DFT results

According to DFT-r2SCAN, ZrSi₃O₈ in Immm, No. 71 has a cell volume per atom of 9.1 Å^3/atom.
At the DFT-PBEsol level, β-nickel monoaluminide (uniaxial strain ε = -1% along [111]) shows a cell volume per atom of 11.7 Å^3/atom. Measurements on unstrained NiAl (Pm-3m) find a volume of 11.96 Å³/atom (diffraction).